Computed values

## Mn7Co (I4/mmm)
DFT (r2SCAN) results
density of states within about 0.2 eV of the Fermi level: 0.821 states/eV per atom
spin polarisation near the Fermi level: -14.31 %
largest spin moment on one atom: 2.879 μB

## Ta3Cr5 (Cmmm)
PET-OMat-S (machine-learned potential) results
shear modulus (Hill average): 68.78 GPa
Young's modulus (Hill average): 186.0 GPa
Poisson's ratio (Hill average): 0.352
longitudinal speed of sound in a polycrystal: 5.053 km/s
transverse speed of sound in a polycrystal: 2.412 km/s
elastic Debye temperature: 334.3 K

## Hf2 S2 Se1 Te1 (P2₁/m), in the unit cell of Pt₂S₂SeTe
DFT (LDA) results
theoretical band gap: 0.00 eV

## Ir1 Ni3 (Immm)
DFT (r2SCAN) results
formation energy: 0.14 eV per atom

## ordered In₀.₈₇₅Al₀.₁₂₅Sb (Amm2), under uniaxial strain of -1% in the [010] direction
PET-OMat-S (machine-learned potential) results
volume: 35.6 Å³ per atom

## Mn1 Pd9 V2 (P4/mmm)
DFT-PBEsol results
remark: without LO-TO splitting
highest zone-center phonon frequency: 235 cm⁻¹

## Cr1 I6 Mn2 (C2/m)
r2SCAN+rVV10 results
net magnetic moment: 1.56 μB per atom

## Cu1 Hf5 Mn4 (P4/mmm)
DFT (r2SCAN) results
remark: doubtful
orbital moment of the most magnetic element: -0.067 μB

## Gd1 H3 (P6₃/mmc), +1% isotropic strain within the (0001) plane
hybrid DFT (HSE06) results
theoretical band gap: 0.00 eV
expt.: Gd1 H3 (P-3c1): optical gap = 2.55 eV (at an unstated temperature, by optical transmission, on a film)

## Ta2GaSe2 (R-3m)
LAK results
density of states within about 0.2 eV of the Fermi level: 0.421 states/eV per atom

## Ge4 Pd3 Zr1 (Pm)
MACE-MPA-0 (machine-learned potential) results
remark: doubtful: it relaxed to a cell whose proportions differ from the given one's by over 8%
shear modulus (Hill average): 24.16 GPa
Young's modulus (Hill average): 67.43 GPa
Poisson's ratio (Hill average): 0.396
longitudinal speed of sound in a polycrystal: 4.111 km/s
transverse speed of sound in a polycrystal: 1.709 km/s
elastic Debye temperature: 221.3 K

## Ag2 Se1 Te2 (C2/m), -4.5% isotropic strain within the (001) plane
DFT-PBEsol results
remark: doubtful
energy relative to the unstrained cell: 14.53 meV/atom